1. Mn2Mo2Fe (P4/m, no. 83), superlattice, 1/1 stacking: SevenNet-l3i5 (machine-learned potential) volume 12.7 Å³/atom
2. CrFeIr2 (P2/m, no. 10), superlattice, 2/2 stacking: PBEsol volume 12.5 Å³/atom
3. BaCaCu2AsSb (Pmma, no. 51), superlattice, 1/1 stacking: r2SCAN volume 24.8 Å³/atom
4. Ru4SiGe (Pmc21), 1 + 1 superlattice: PBEsol volume 13.2 Å³/atom
5. FrCdAs (P-6m2): r2SCAN volume 36.3 Å³/atom
6. NbNiPt (Pmmm, no. 47), superlattice, 1/1 stacking: PBEsol volume 14.2 Å³/atom
7. ordered Cd0.5Hg0.5Se (R-3m, no. 166): HSE06 volume 23.3 Å³/atom
8. Bi2VSbO8 (I-4, no. 82), superlattice, 1/1 stacking: TM volume 13.2 Å³/atom
9. HfZrCu2Ga2 (P-6m2), 2 + 2 superlattice: r2SCAN volume 16.2 Å³/atom
10. Rb2Sn2AsBi (P3m1, no. 156): WC volume 36.5 Å³/atom
11. bismuth orthotantalate (I41/amd, no. 141): r2SCAN volume 15.8 Å³/atom; vs expt.: BiTaO4 (Pnna): volume 13.72 Å³/atom (diffraction)
12. ScCoZn (Imma, no. 74): PBEsol volume 14.3 Å³/atom